Calculated properties

Q: What does GFN1-xTB (tight binding) give for WMo3S8 [Pmm2] (-0.75% biaxial strain in the (010) plane) (remark: doubtful: it relaxed to a cell whose proportions differ from the given one's by over 8%)?
A: The cell volume per atom is 17.4 Å^3/atom.

Task: estimate the PBE0 result for CuInHfTiO6 [R3].
Answer: calculated band gap Eg 3.23 eV

Q: What does rev-vdW-DF2 give for NbVWS8 [Cm] (at 1 GPa)?
A: The cell volume per atom is 25.8 Å^3/atom.

Q: What does SCAN give for RuPt2Ni [P4/mmm] (-3.6% uniaxial strain along [110])?
A: The cell volume per atom is 13.1 Å^3/atom.

Task: estimate the DFT-PBEsol result for Os2FeSn [Fm-3m].
Answer: net magnetization 0.98 Bohr magnetons per atom

Q: What does DFT-PBEsol give for a 2D slab of TiTe2 (+1.2% biaxial strain in its plane)?
A: The density of states N(E) averaged over approximately EF ± 0.2 eV is 0.467 states/eV per atom.

Q: What does DFT (LDA) give for InTe [R3m] (remark: doubtful: the gap is so narrow that the bands may be crossed or inverted)?
A: The calculated direct gap Eg,dir is 0.097 eV.
Experiment gives InTe (tetragonal TlSe-type, I4/mcm) a band gap of 0.4 eV (77 K, scanning tunnelling spectroscopy).

Q: What does PET-MAD-S 1.6 (machine-learned potential) give for wurtzite AlAs?
A: The cell volume per atom is 23.0 Å^3/atom.
Measurements on AlAs (F-43m) find a volume of 22.67 Å³/atom (diffraction).

Task: estimate the PET-OMAD-S (machine-learned potential) result for CuIn [Pm-3m].
Answer: relative energy E_rel (reference: P4/mmm structure) 14.95 meV per atom

Task: estimate the DFT-PBE result for CdF2 [P4_2/mnm].
Answer: effective mass of electrons 0.43 m0
In the lab, CdF2 (Fm-3m) shows an electron mass of 0.4 m_e.

Task: estimate the PET-MAD-S 1.6 (machine-learned potential) result for In2GaP3 [I-4m2].
Answer: G_VRH 37.01 GPa, isotropic Young's modulus in the Voigt–Reuss–Hill (VRH) scheme 94.12 GPa, elastic constant C11 124.0 GPa, elastic constant C12 27.87 GPa, elastic constant C13 52.60 GPa and elastic constant C33 103.7 GPa

Q: What does DFT-PBE give for LaSc2S4I [P4/mmm]?
A: The Debye temperature ΘD from the average sound velocity is 226.9 K.

Task: estimate the DFT-PBE result for W2MoO9 [Cmmm] (remark: doubtful: the gap is so narrow that the bands may be inverted).
Answer: effective mass of electrons 0.23 m0

Q: What does PET-MAD-S 1.6+D3(BJ) (machine-learned potential) give for Cs2TaNbO6 [Pmm2] (-1.2% biaxial strain in the (001) plane)?
A: The E_strained − E_unstrained is 3.197 meV per atom and the average of the two in-plane principal stresses (tension taken as positive) is -2.402 GPa.

Task: estimate the DFT-PBEsol result for Ga3AlN2P2 [P3m1].
Answer: lowest ω_opt(Γ) (< 0 if imaginary) 64.40 cm-1

Q: What does DFT (LDA) give for CoNiAl2 [P4/mmm] (+2.4% biaxial strain in the (100) plane, other dimensions held)?
A: The lowest ω_opt(Γ) (< 0 if imaginary) is 171.3 cm-1.